First-principles data

Formula	Space group	Case	Functional	Remark	Result	experiment
SnSiGe$_2$	P$\bar{4}$m2	B substitutional on Si, x_B = 25%	r²SCAN	-	a 4.009 angstrom; lattice constant c 5.867 angstrom; mean dopant–neighbour distance over the 4 closest atoms 2.188 angstrom; atomic volume change ΔΩ/Ω$_0$ -4.814 %	-
ScInAlGaO$_6$	R3	-	vdW-DF-cx	doubtful	orientationally averaged effective hole mass (harmonic average) 1.610 m₀	-
lithium hydroxide (LiOH)	P4/nmm	2D form, N = 2 layers	r²SCAN+D3(BJ)	-	out-of-plane distance between the outermost atoms 7.767 angstrom; average layer-to-layer distance 4.162 angstrom	-
HfZrTiGeO$_8$	I$\bar{4}$	-	PBE	doubtful: the cell and its end members may not have kept one structure	ΔE$_{mix}$ vs. I$\bar{4}$ HfZrGe$_2$O$_8$ and I$\bar{4}$ HfZrTi$_2$O$_8$ -7.088 meV per atom	-
MgZnO$_2$	C2	In substitutional on Zn (site 3 of 3), on 1 of 9 sublattice sites	PET-OMAD-S (machine-learned potential)	-	energy of substitution 0.99 eV	-
Zr$_3$Ag	P4/mmm	Pd substitutional on Ag, biaxial ε$_∥$ = -1% on (001), doping level 1/8	r²SCAN	doubtful: it includes the strain energy of another functional's geometry	energy of substitution -0.93 eV	-
Ga$_5$AlSb$_6$	C222	-	PBEsol	-	computed max. energy gap near E$_F$ 0.212 eV; computed occupied-unoccupied gap 0.212 eV	-
Li$_3$NbTeS$_3$	R3m	-	PBEsol	-	density 2.429 g/cm3; mean NN distance 2.381 angstrom; a 8.938 angstrom; lattice constant c 10.00 angstrom; average distance between S and its 4 nearest neighbours 2.432 angstrom; average distance between Te and its 4 nearest neighbours 2.806 angstrom	-
C15 YIr2	Fd-3m	neutral H interstitial, 24-atom cell, Y-rich	PBEsol	-	formation energy 0.26 eV	-
Al$_7$P$_2$As$_2$Sb$_3$	R3m	-	PBEsol	-	a 4.118 angstrom; lattice constant c 70.88 angstrom	-
2H-SnS2	P-3m1	sheet, 4 layers	PBE+D3(BJ)	-	mean NN distance 2.583 angstrom; out-of-plane distance between the outermost atoms 20.40 angstrom; average layer-to-layer distance 5.812 angstrom	-
Si2GeSn	R3m	Mg substituting for Sn, 1 in 7	AM05	-	computed occupied-unoccupied gap 0.000 eV	-
gamma-indium monoselenide	-	2D form, N = 2 layers	HSE06@PBE	-	computed electronic band gap 1.61 eV	InSe (gamma, layered, R3m): optical gap 1.55 eV (few layers, 4 layers, 300 K, photoluminescence)
ScAgGe	P-62m	-	PBEsol	-	DOS within ~0.2 eV of E$_F$ 0.189 states/eV per atom	-
Al$_5$PAs$_3$Sb	R3m	-	LDA	-	effective mass of electrons 0.13 m₀	-
TaZnB$_4$	Pmmm	-	r²SCAN	-	DOS within ~0.4 eV of E$_F$ 0.162 states/eV per atom	-
zinc blende ZnTe	-	(110) slab, 10.9 Å thick	r²SCAN+D4	-	surface energy σ 0.42 J/m2	surface energy 0.56 J/m² ((110) face, fracture energy, fracture experiments)
SnZn3O4	Cm	-	r²SCAN	-	density 5.927 g/cm3; mean NN distance 1.988 angstrom; a 22.55 angstrom; cell length b 3.276 angstrom; lattice constant c 5.818 angstrom; β (conventional cell) 99.01 deg	-
1T-titanium(IV) sulfide	P$\bar{3}$m1	Ta substitutional on Ti, on 1 of 9 sublattice sites	r²SCAN+D3(BJ)	-	energy of substitution 0.81 eV	-
TiNiGe	Pnma	(001) slab, 14.1 Å thick	PBEsol	-	mean NN distance 2.424 angstrom; slab thickness between the outermost nuclei 12.80 angstrom; shortest interatomic distance 2.308 angstrom	-
Co$_4$Pt$_2$Ni	C2/m	(100) slab, 8.5 Å thick	PBEsol	-	mean NN distance 2.414 angstrom; slab thickness between the outermost nuclei 7.312 angstrom; shortest interatomic distance 2.322 angstrom	-
B1 tantalum monocarbide	-	(001) slab, 9.0 Å thick	optB88-vdW	-	surface energy σ 1.95 J/m2	TaC (phase not stated): mean surface energy 1.29 J/m² (1373 K)
wurtzite zinc(II) selenide	-	(11$\bar{2}$0) slab, 8.1 Å thick	PBEsol	-	electron affinity χ 3.89 eV	ZnSe (F-43m): electron affinity 4.09 eV (300 K)
Ga2AlAsSb2	P3m1	neutral Sb vacancy (next to 3 Al and 1 Ga), 24-atom cell, from the pure elements	PBEsol	-	formation energy 2.90 eV	-
Co2ZrSi2	I4/mmm	neutral Si-on-Zr antisite, 25-atom cell	PBEsol	-	DOS within ~0.4 eV of E$_F$ 0.594 states/eV per atom; electron spin polarization in an energy window around E$_F$ 1.12 %; total spin moment m$_s$ of the cell 0.707 μB; highest spin moment of any atom 0.128 μB	-
SrZn$_2$AsSb	P3m1	(11$\bar{2}$0) slab, 4.3 Å thick	PBE	-	electron affinity χ 2.76 eV	-
NbSiC$_2$	R3m	(11$\bar{2}$0) slab, 6.4 Å thick	PBE	doubtful: it includes the strain energy of another functional's geometry	surface energy σ 1.73 J/m2	-
orthorhombic PtSi	Pnma	(001) surface, 9.0 Å film	SevenNet-l3i5 (machine-learned potential)	-	surface energy σ 1.27 J/m2	-
rock-salt NaBr	Fm-3m	(110) surface, 4.3 Å film	PBE	-	ionisation energy 6.26 eV	-
Ge$_5$SiN$_8$	Pm	Sb substitutional on Ge (site 1 of 5), on 1 of 10 sublattice sites	PBE	-	energy of substitution 3.51 eV	-
face-centered cubic ruthenium metal	-	-	PBEsol	-	DOS within ~0.2 eV of E$_F$ 1.107 states/eV per atom; average Fermi velocity 6.641 10⁵ m/s	-
BaSrMg2	Cm	-	PBE	-	shortest interatomic distance 3.122 angstrom	-